Rb₃Ti₃O(PO₄)₃(P₂O₇) (space group Pca2₁), using the r²SCAN-relaxed structure by HSE06 -> calculated band gap 4.35 eV; vs observed: band gap 3.54 eV (orthorhombic, UV-Vis diffuse reflectance)
LaPdBi (space group F-43m) by B3LYP -> calculated band gap 0.86 eV; vs observed: band gap 0.05 eV (polycrystal, thermal activation of resistivity above room temperature)